Computed values

| formula | symmetry | case | method | remark | result | experimental value |
|---|---|---|---|---|---|---|
| Sn3Ge4S3Te4 | Cm | - | optB88-vdW | - | calculated widest gap near the Fermi level 0.419 eV; calculated gap between filled and empty levels 0.419 eV | - |
| ScGa2N3 | Cmc21 | mercury atom occupying a gallium lattice site (site 2 of 2), substituted fraction x = 1/8 | r2SCAN meta-GGA | - | calculated widest gap near the Fermi level 2.027 eV; calculated gap between filled and empty levels 0.000 eV | - |
| Ga2Te5 | I4/m | vanadium atom occupying a gallium lattice site, substituted fraction x = 1/8 | r2SCAN+D3(BJ)-ATM | - | calculated widest gap near the Fermi level 0.771 eV; calculated gap between filled and empty levels 0.771 eV | Ga2Te5 (I4/m): smallest direct gap 1.36 eV (film, optical absorption corrected for scattering) |
| thortveitite-type In2Ge2O7 | - | chromium atom occupying a germanium lattice site, substituted fraction x = 1/8 | BEEF-vdW | - | calculated widest gap near the Fermi level 1.495 eV; calculated gap between filled and empty levels 0.496 eV | undoped In2Ge2O7 (C2/m): band gap 4.43 eV |
| La2ZnCrO6 | R-3 | Ga substituting for Zn, 1 in 4 | r2SCAN0 | doubtful | calculated widest gap near the Fermi level 2.768 eV | - |
| Mg3V2O8 | Cmce | Pb substituting for Mg (site 2 of 2), 1 in 6 | DFT-LDA | - | calculated widest gap near the Fermi level 1.983 eV; calculated gap between filled and empty levels 1.983 eV | undoped Mg3V2O8 (Cmce): optical gap 3.85 eV (fundamental absorption boundary, optical absorption) |
| FrVTe2 | C2/c | cesium atom occupying a francium lattice site, x_Cs = 25% | B1WC | doubtful | calculated widest gap near the Fermi level 0.941 eV; calculated gap between filled and empty levels 0.941 eV | - |
| Cs2MnZnF6 | Fm-3m | - | DD-RSH-CAM | - | calculated widest gap near the Fermi level 8.879 eV; calculated gap between filled and empty levels 8.879 eV; largest spin moment on one atom 4.599 μB | - |
| cubic antiperovskite Ca3GeO | Pm-3m | Zr substituting for Ca, 1 in 21 | HSE12s | - | calculated widest gap near the Fermi level 0.225 eV; calculated gap between filled and empty levels 0.225 eV; net spin moment of the cell 2 μB; largest spin moment on one atom 0.877 μB | undoped Ca3GeO (Imma): band gap 0.8 eV (powder, diffuse reflectance) |
| B48C11As | Cm | - | GGA-PBEsol | - | calculated widest gap near the Fermi level 2.642 eV; calculated gap between filled and empty levels 0.000 eV | - |
| Bi2S3O12 | C2/c | - | HSE06 hybrid DFT | - | calculated widest gap near the Fermi level 6.022 eV; calculated gap between filled and empty levels 6.022 eV | - |
| CaC2-type BaO2 | - | titanium atom occupying a barium lattice site, substituted fraction x = 1/8 | GGA-PBEsol | - | calculated widest gap near the Fermi level 2.306 eV; calculated gap between filled and empty levels 2.306 eV | - |